Simulation summary

MgMnNNi$_{2}$ (space group P4/mmm) was studied in DFT-r2SCAN, where its volume per atom equals 11.6 Å^3/atom.

Within SevenNet-l3i5 (machine-learned potential), Ta$_{6}$RhSb (space group P$\bar{4}$m2) is found to have a volume per atom of 18.1 Å^3/atom.

Within DFT-HSE06, La3AuS6 (space group P-1) is found to have a volume per atom of 25.9 Å^3/atom.

B4C2SeS (space group I-4) was studied in DFT-r2SCAN, where its volume per atom equals 9.3 Å^3/atom.

La$_{4}$PtPd$_{3}$ (space group Pmm2) was studied in HISS, where its volume per atom equals 25.9 Å^3/atom.

CsKSiH$_{6}$ (space group F$\bar{4}$3m) was studied in DFT-r2SCAN, where its volume per atom equals 15.5 Å^3/atom.

Sc$_{4}$S$_{4}$Se (space group P$\bar{1}$) was studied in MACE-MPA-0 (machine-learned potential), where its volume per atom equals 20.4 Å^3/atom.

Sc6GeTe5 (space group C2/m) was studied in DFT-r2SCAN, where its volume per atom equals 24.9 Å^3/atom.

Within DFT-PBEsol, MgGe2O3 (space group C2/m) is found to have a volume per atom of 14.4 Å^3/atom.

Within DFT-r2SCAN, Mg$_{3}$CoF$_{8}$ (space group C2/m) is found to have a volume per atom of 10.9 Å^3/atom.

Within GFN1-xTB (tight binding), Sn$_{2}$Ge$_{5}$Si (space group P1) is found to have a volume per atom of 25.8 Å^3/atom.

Mo4TeS7 (space group R3m) was studied in rev-vdW-DF2, where its volume per atom equals 19.0 Å^3/atom.

Within Stillinger-Weber (force field), CdZn$_{4}$S$_{5}$ (space group Imm2) is found to have a volume per atom of 20.7 Å^3/atom.

Within DFT-r2SCAN, thallous bromide (space group P6$_{3}$/mmc) is found to have a volume per atom of 37.0 Å^3/atom. Experiment gives TlBr (Pm-3m) a volume of 31.52 Å³/atom (diffraction).

Within EAM (force field), Ta$_{3}$W$_{5}$ (space group Im$\bar{3}$m) is found to have a volume per atom of 16.5 Å^3/atom.

Within DFT-HSE06, Hf2ZrCrN4 (space group Pmmm) is found to have a volume per atom of 11.2 Å^3/atom.

Within DFT-r2SCAN, Mg$_{2}$Ir$_{2}$Li$_{3}$Zn (space group C222) is found to have a volume per atom of 14.2 Å^3/atom.

ScIn$_{3}$GaN$_{5}$ (space group R3m) was studied in DFT-PBEsol, where its volume per atom equals 14.4 Å^3/atom.

Sr3Ca3Sn10 (space group C2) was studied in HISS, where its volume per atom equals 30.3 Å^3/atom.

Within DFT-r2SCAN, Fr$_{3}$YLu$_{2}$S$_{6}$ (space group C2/m) is found to have a volume per atom of 29.1 Å^3/atom.

Within PET-OMAD-S (machine-learned potential), D024 ZrPd$_{3}$ (space group P6$_{3}$/mmc) is found to have a volume per atom of 15.6 Å^3/atom. As measured, it has a volume of 15.74 Å³/atom (diffraction).

V$_{4}$Al$_{5}$ (space group I4/mmm) was studied in PET-OMat-S (machine-learned potential), where its volume per atom equals 14.5 Å^3/atom.

Within SevenNet-0 (machine-learned potential), MoW$_{3}$Rh$_{8}$ (space group Cm) is found to have a volume per atom of 14.7 Å^3/atom.

ScSeS (space group P$\bar{1}$) was studied in SevenNet-l3i5 (machine-learned potential), where its volume per atom equals 22.1 Å^3/atom.

SRO (space group Imma) was studied in SCAN (remark: doubtful), where its volume per atom equals 12.0 Å^3/atom. Experiment gives SrRuO3 (Pnma) a volume of 12.08 Å³/atom (diffraction).

SrBiO2Cl (space group P21/m) was studied in DFT-HSE06, where its volume per atom equals 22.1 Å^3/atom.

La8Bi2As3PTe2 (space group C2/m) was studied in DFT-HSE06, where its volume per atom equals 31.8 Å^3/atom.

Within r2SCAN+rVV10, PbFI (space group P4/nmm) is found to have a volume per atom of 26.3 Å^3/atom. In experiments on it, the volume is 26.33 Å³/atom (293 K, diffraction).

Zr$_{4}$Rh$_{4}$SbAs$_{3}$ (space group P$\bar{4}$3m) was studied in DFT-HSE06, where its volume per atom equals 18.9 Å^3/atom.

Within DFT-r2SCAN, La4SnSe3 (space group I4/mmm) is found to have a volume per atom of 30.5 Å^3/atom.

Within MACE-MPA-0 (machine-learned potential), CsRbCuAuCl6 (space group I-4m2) is found to have a volume per atom of 29.6 Å^3/atom.

copper sulphate (space group P2$_{1}$/m) was studied in r2SCAN+D3(BJ) (remark: not the ground state), where its volume per atom equals 12.4 Å^3/atom. Measurements on CuSO4 (Pnma) find a volume of 11.30 Å³/atom (diffraction).